[DFT (r2SCAN)] Ti3Fe2Ru4Si3 (Imm2, no. 44): atomic volume = 13 Å3/atom
[DFT (r2SCAN)] Y2Pt6P (C2/m, no. 12), S_P center, 25% S-doped: unit-cell edge length a = 9.672 Å, lattice parameter b = 5.582 Å, cell length c = 6.040 Å, ⟨d⟩ from the doped site to its 6 NNs = 2.459 Å, ΔV/V (per-atom volumes) = 0.355 %
[DFT (LDA)] Ti2VMo5N4 (Pmm2, no. 25), neutral Ti_Mo center (site 1 of 5), pure-element reservoirs, 24-atom supercell (remark: doubtful: it includes the strain energy of another functional's geometry): formation enthalpy = -1.6 eV
[PBEsol+SOC] Fe3RhCo2(110) slab (P4/mmm, no. 123), 4.0 Å slab: work function = 4.9 eV
[DFT (r2SCAN)] Co5Ni (P-62m), (10-10) surface, 14.8 Å film: magnetization M = 1.7 μB/atom
[optB88-vdW] KLa2TaO6 (R3, no. 146), Mo_Ta center, 1-in-4 replacement: M_tot per cell = 1 μB, maximum spin magnetic moment on a single atom = 0.638 μB
[MS1] TiMo5Pt2 (P-4m2, no. 115), neutral H_i center, calculated in a cell of 32 atoms: DOS near EF (about ±0.4 eV) = 0.930 states/eV per atom
[DFT-PBEsol] SnGe5 (Pmm2, no. 25), P_Ge center (site 4 of 7), 1-in-20 replacement: DOS near EF (about ±0.4 eV) = 0.173 states/eV per atom
[r²SCAN+rVV10] WAs2 (C2/m, no. 12), Ta_W center, 16.7% Ta-doped: DOS near EF (about ±0.4 eV) = 0.397 states/eV per atom
[DD-r²SCANH] chalcopyrite MgSiAs2 (I-42d), V substituting for Mg, 1 in 10: M_tot per cell = 3 μB, maximum spin magnetic moment on a single atom = 2.532 μB
[DFT-PBEsol] ordered In0.625Al0.375Sb (Cm, no. 8), neutral v_In center (site 1 of 5), pure-element reservoirs, 48-atom supercell: formation enthalpy = 2.0 eV
[TASK] Zr8Bi (I4/mmm, no. 139), neutral v_Zr center (next to 1 Bi and 11 Zr), calculated in a cell of 27 atoms: DOS near EF (about ±0.4 eV) = 0.995 states/eV per atom
[hybrid DFT (HSE06)] Y3ZnGa2 (P4/mmm), (110) surface, 5.0 Å film (remark: doubtful: it includes the strain energy of another functional's geometry): E_surf = 1.1 J/m^2
[PBEsol+DMFT] Fe5Pt2Ni5 (C2/m, no. 12): maximum long-time d-shell magnetic moment in the paramagnetic phase = 2.323 μB, largest unscreened (instantaneous) d-shell local moment = 2.643 μB
[hybrid DFT (HSE06)] stannite-type Cu2ZnSnSe4, Na_Sn center, 1-in-4 replacement (remark: doubtful: the moment doesn't fit the electron count, so bands are partly filled on this k-mesh): computed largest gap near EF = 0.375 eV, computed energy of the lowest unoccupied state relative to the highest occupied state = 0.000 eV, M_tot per cell = 0.750 μB, maximum spin magnetic moment on a single atom = 0.044 μB [experiment: undoped Cu2ZnSnSe4 (kesterite, I-4): band gap = 1.05 eV (300 K, direct)]
[DFT-PBEsol] Te (P212121), (010) surface, 12.7 Å film: electron affinity χ = 4.3 eV [experiment: Te (P3121): electron affinity = 4.44 eV (298 K)]
[DFT-PBEsol] Mg3Y3Rh2Zn (P-62m): E_form = -0.5 eV per atom
[PBEsol+SOC] TlMnCl3(001) slab (Pnma, no. 62), 7.2 Å slab: maximum spin magnetic moment on a single atom = 4.443 μB, magnitude of the largest atomic orbital magnetic moment = 0.003 μB
[r²SCAN+D3(BJ)] NbW4S5Se5 (Cm, no. 8), isolated sheet, thickness of 2 layers: cleavage energy Ecl = 0.5 J/m^2
[hybrid DFT (HSE06)] Li2SrGeS4(100) slab (I-42m, no. 121), 16.3 Å slab: computed minimum direct band gap = 3.338 eV [experiment: bulk Li2SrGeS4 (I-42m): band gap = 3.75 eV (powder, optical absorption edge)]
[SCAN0] ZnTa2N4 (Fd-3m, no. 227): atomic volume = 12 Å3/atom
[DFT-PBEsol] KCdSbCl6 (P312, no. 149): polycrystalline shear modulus in the Voigt-Reuss-Hill approximation = 5.53 GPa, aggregate Young's modulus Y (VRH) = 14.73 GPa, stiffness matrix element C11 = 30.47 GPa, stiffness matrix element C12 = 18.00 GPa, stiffness matrix element C13 = 10.32 GPa
[DFT (r2SCAN)] Au4CuGa2 (Pbam), (010) surface, 12.0 Å film: average nearest-neighbour interatomic distance = 2.547 Å, film thickness t from the outermost nuclear positions = 10.96 Å, shortest interatomic distance = 2.465 Å
[DFT (LDA)] Ru3Rh2CoAl6 (Immm, no. 71): computed electronic band gap = 0.0 eV
[DFT (LDA)] B2 RhIn, Nb_Rh center, 1-in-16 replacement: DOS near EF (about ±0.4 eV) = 0.525 states/eV per atom
[DFT-PBEsol] ordered CdS0.6Se0.4 (Immm, no. 71), P_S center (site 1 of 2), 1-in-9 replacement (remark: doubtful: it relaxed to a cell whose proportions differ from the given one's by over 8%): DOS near EF (about ±0.4 eV) = 0.320 states/eV per atom
[DFT-PBEsol] MnIr2Al4(0001) slab (R-3m, no. 166), 20.1 Å slab: E_surf = 1.8 J/m^2
[vdW-DF-cx] MnSn2O2Cl2 (C2/m, no. 12), isolated sheet, layer number N = 1 (remark: not the ground state): electron affinity χ = 3.6 eV
[optB88-vdW] Mg2NiCu (Fm-3m, no. 225), Au_Cu center, 1-in-8 replacement: DOS near EF (about ±0.4 eV) = 0.432 states/eV per atom
[DFT (r2SCAN)] NbPd14Au (P4/mmm, no. 123), neutral v_Pd center (site 1 of 5), pure-element reservoirs, 32-atom supercell: formation enthalpy = 1.6 eV
[MACE-MPA-0 (machine-learned potential)] RbEuS2 (R-3m, no. 166): atomic volume = 30 Å3/atom [experiment: volume = 28.12 Å³/atom (293 K, diffraction)]
[HSE03] ordered Sc2S0.5Te2.5(010) slab (C2/m, no. 12), 7.8 Å slab: computed electronic band gap = 0.6 eV